DFT results

With LDA (VWN), we obtain for ZrMn₂P₂ in No. 139 a near-Fermi-level density of states (DOS, window half-width ≈ 0.2 eV) of 0.807 states/eV per atom.
Calculations on Mg₂RhIn in No. 63 with r2SCAN meta-GGA yield a V/N of 17.6 Å^3/atom.
Calculations on montroydite (HgO) (-0.8% (010) biaxial strain) with HSE06+D3 yield a V/N of 17.1 Å^3/atom. Experimentally, unstrained HgO (Pnma) has a volume of 16.07 Å³/atom (diffraction).
With HSE06 hybrid DFT, we obtain for WRu₄ in No. 87 (remark: without LO-TO splitting) an ω_max(Γ) of 243 cm⁻¹.
Calculations on chrysene (C₁₈H₁₂) with r2SCAN+D3(BJ) yield a me* of 1.27 mₑ.
Calculations on Zr₃NbSb₂As₂ in No. 187 with DFT (PBEsol) yield a near-Fermi-level density of states (DOS, window half-width ≈ 0.4 eV) of 0.418 states/eV per atom.
With TASK, we obtain for ScBr₂I in No. 12 (-2.4% (001) biaxial strain) a calculated electronic band gap of 3.37 eV.
Calculations on defect chalcopyrite CdAl₂Te₄ in No. 82 with r2SCAN meta-GGA yield a me* of 0.21 mₑ.
Calculations on C₁₈H₄F₄N₄S₄ in No. 2 (at 3 gigapascals) with rVV10 yield a mh* (harmonic average over directions) of 1.389 mₑ.
With PET-OMat-S (machine-learned potential), we obtain for Ca₂WO₄ in No. 139 (remark: without LO-TO splitting) an ω_max(Γ) of 692 cm⁻¹.
With vdW-DF-cx, we obtain for SrWF6 in Fm-3m (started as Fm-3m) an enthalpy of formation of -2.95 eV/atom.
Calculations on 1T-Sc₂CCl₂ with r2SCAN+D3(BJ) yield a me* of 0.57 mₑ.
Calculations on BiAuF₆ in No. 225 with DFT (PBEsol) yield a V/N of 20.3 Å^3/atom.
Calculations on La₂TaNbO₈ in No. 5 (+0.8% (100) biaxial strain) with DFT (PBEsol) (remark: doubtful) yield a me* of 2.99 mₑ.
With B1WC, we obtain for H₃CdSBr₃ in No. 1 a calculated electronic band gap of 3.48 eV.
With PET-OMat-S (machine-learned potential), we obtain for Sc₃CoRh₂Pt₆ in No. 12 (-2.4% (001) biaxial strain) a V/N of 15.0 Å^3/atom.
Calculations on YbNiIn₅ in No. 123 with DFT (PBEsol) yield a V/N of 21.6 Å^3/atom.
With MACE-MPA-0 (machine-learned potential), we obtain for AgCuAlInS4 in I-4 an enthalpy of formation of -0.61 eV/atom.
Calculations on MgPt6Ga in P4/mmm with DFT (PBEsol) yield an incompressibility of 230 GPa.
With HSEsol, we obtain for Ag₃RhCo₆ in No. 156 (fixed Ir₃RhCo₆ cell) a calculated electronic band gap of 0.00 eV.
Calculations on Cu2HgTiS4 in I-42m (+0.75% uniaxial strain along [100]) with DFT (PBEsol) yield an elastic strain energy of 0.103 meV atom⁻¹ and a longitudinal stress in uniaxial tension (+) or compression (−) of 0.252 GPa.
Calculations on BaMn₂NP in No. 63 (at 7.5 gigapascals) with mBEEF (remark: not the ground state; doubtful: the result may owe much to the strain of another method's geometry) yield a maximum spin magnetic moment on a single atom of 2.235 Bohr magnetons.
With LDA+SOC, we obtain for Fe₅Ge in No. 164 (without spin polarization) a near-Fermi-level density of states (DOS, window half-width ≈ 0.2 eV) of 2.063 states/eV per atom.
With DFT (PBEsol), we obtain for L10 CoPt in P4/mmm (-2.25% biaxial strain in the (001) plane) a strain perpendicular to the (001) plane of 2.254 %.